Task: estimate the PET-MAD-S 1.6 (machine-learned potential) result for Cd5STe4 (C2/m).
Answer: V/N 26.8 Å^3/atom

Q: What does SevenNet-0 (machine-learned potential) give for orthorhombic Sn$_2$Ge$_3$SeTe$_4$ (No. 44)?
A: The V/N is 29.4 Å^3/atom.

Q: What does WC give for MoNi2Al (P4/mmm)?
A: The V/N is 12.3 Å^3/atom.

Q: What does EAM (force field) give for orthorhombic Ta$_2$Ti$_3$WMo$_{10}$ (No. 47)?
A: The V/N is 16.2 Å^3/atom.

Q: What does hybrid DFT (HSE06) give for tetragonal Rb$_2$MgCl$_2$Br$_2$ (No. 139)?
A: The V/N is 31.3 Å^3/atom.

Q: What does DFT (PBEsol) give for MgTi2Nb (P4/mmm)?
A: The V/N is 18.0 Å^3/atom.

Q: What does DFT (PBEsol) give for In3N2P (Imm2)?
A: The V/N is 18.3 Å^3/atom.

Q: What does DFT (PBEsol) give for K4In3GaS8 (P1)?
A: The V/N is 27.2 Å^3/atom.

Task: estimate the MACE-MPA-0 (machine-learned potential) result for hexagonal CaCuSb (No. 194).
Answer: V/N 23.6 Å^3/atom
In the lab, it shows a volume of 23.29 Å³/atom (diffraction).

Task: estimate the DFT (PBEsol) result for tetragonal Y$_3$ScIr$_4$ (No. 123).
Answer: V/N 18.6 Å^3/atom

Q: What does MACE-MPA-0 (machine-learned potential) give for tetragonal Np$_2$Rh$_2$In (No. 127)?
A: The V/N is 21.1 Å^3/atom.

Q: What does rev-vdW-DF2 give for monoclinic Zr$_3$SSe$_5$ (No. 8)?
A: The V/N is 24.7 Å^3/atom.

Task: estimate the DFT (r2SCAN) result for orthorhombic Ti$_5$Ge (No. 65).
Answer: V/N 16.4 Å^3/atom

Task: estimate the r²SCAN+D3(BJ)-ATM result for YHOSe (P21/m).
Answer: V/N 16.6 Å^3/atom

Q: What does hybrid DFT (HSE06) give for monoclinic Na$_2$Li$_2$ZrS$_2$O$_2$ (No. 12)?
A: The V/N is 15.0 Å^3/atom.

Task: estimate the SevenNet-0+D3(BJ) (machine-learned potential) result for Ti3Ni2Pt2Bi4 (C2).
Answer: V/N 20.8 Å^3/atom

Task: estimate the PET-OMAD-S (machine-learned potential) result for Ba4Ir2AlGa (Pm).
Answer: V/N 36.9 Å^3/atom

Q: What does revTPSS give for InSb2O4Cl (P4/mmm)?
A: The V/N is 15.0 Å^3/atom.

Q: What does DFT (r2SCAN) give for hexagonal ZnWN$_2$ (No. 194)?
A: The V/N is 9.8 Å^3/atom.

Q: What does hybrid DFT (HSE06) give for monoclinic Mg$_2$BN$_2$Br (No. 15)?
A: The V/N is 15.5 Å^3/atom.

Q: What does PET-OMAD-S (machine-learned potential) give for Ba2MgAgAl4 (C2/m)?
A: The V/N is 27.3 Å^3/atom.

Task: estimate the DFT (r2SCAN) result for Rb3RhCl2F4 (C2/m).
Answer: V/N 24.7 Å^3/atom

Q: What does PET-MAD-S 1.6 (machine-learned potential) give for orthorhombic ScTi$_2$N$_3$ (No. 71)?
A: The V/N is 10.1 Å^3/atom.

Q: What does r²SCAN+rVV10 give for Sc2MoMn (P4mm)?
A: The V/N is 17.8 Å^3/atom.